According to EAM (force field), trigonal Al3Co2 [P-3m1, no. 164] (remark: without LO-TO splitting) has a highest optical phonon frequency at Γ of 366 cm^-1.
According to PBEsol, monoclinic Li2LaInTe4 [P2/m, no. 10] (remark: without LO-TO splitting) has a highest optical phonon frequency at Γ of 273 cm^-1.
At the r2SCAN level, trigonal RbMgRhCl6 [P312, no. 149] (remark: without LO-TO splitting) shows a highest optical phonon frequency at Γ of 334 cm^-1.
According to r2SCAN, rhombohedral Hg2Ga2O5 [R3m, no. 160] (remark: without LO-TO splitting) has a highest optical phonon frequency at Γ of 610 cm^-1.
According to PBEsol, LaSF [P-6m2] (remark: without LO-TO splitting) has a highest optical phonon frequency at Γ of 345 cm^-1.
According to GFN1-xTB (tight binding), monoclinic Pb6SSe5 [C2/m, no. 12] ((100) plane strained biaxially by +0.5%) (remark: without LO-TO splitting) has a highest optical phonon frequency at Γ of 234 cm^-1.
According to PET-OMat-S (machine-learned potential), NiAs-type IrSn [P63/mmc, no. 194] (at 6 GPa) (remark: without LO-TO splitting) has a highest optical phonon frequency at Γ of 185 cm^-1.
At the PET-OMat-S (machine-learned potential) level, Au4Zn [I4/mmm] (remark: without LO-TO splitting) shows a highest optical phonon frequency at Γ of 160 cm^-1.
According to r2SCAN, ZrCoAs [F-43m] (remark: without LO-TO splitting) has a highest optical phonon frequency at Γ of 253 cm^-1.
According to r2SCAN+D3(BJ), NbMoS3Se [P3m1] (+1.5% uniaxial strain along [11-20]) (remark: without LO-TO splitting) has a highest optical phonon frequency at Γ of 423 cm^-1.
At the PET-OMat-S+D3(BJ) (machine-learned potential) level, CaAgSCl [R-3m] (on the lattice of CaAgSeCl) (remark: without LO-TO splitting) shows a highest optical phonon frequency at Γ of 279 cm^-1.
At the rev-vdW-DF2 level, monoclinic BaSr2CaSe4 [P2/m, no. 10] (ε_[100] = -3%, uniaxial) (remark: without LO-TO splitting) shows a highest optical phonon frequency at Γ of 193 cm^-1.
According to PBEsol, tetragonal Sc4Zr2Al2ON [I4/mmm, no. 139] (cell parameters taken from Sc4Zr2In2ON) (remark: without LO-TO splitting) has a highest optical phonon frequency at Γ of 544 cm^-1.
When unstrained CuAlO2 (delafossite, R-3m) is measured, the highest zone-centre phonon is 767 cm⁻¹ (powder, Raman spectroscopy). According to r2SCAN, delafossite copper aluminum oxide [R-3m, no. 166] ((10-10) plane strained biaxially by +2%) (remark: without LO-TO splitting) has a highest optical phonon frequency at Γ of 731 cm^-1.
According to MACE-MPA-0 (machine-learned potential), triclinic In2SnGeAs2 [P1, no. 1] (remark: without LO-TO splitting) has a highest optical phonon frequency at Γ of 182 cm^-1.
According to r2SCAN+D3(BJ), orthorhombic SrTiSi2O7 [Cmcm, no. 63] (remark: without LO-TO splitting) has a highest optical phonon frequency at Γ of 1260 cm^-1.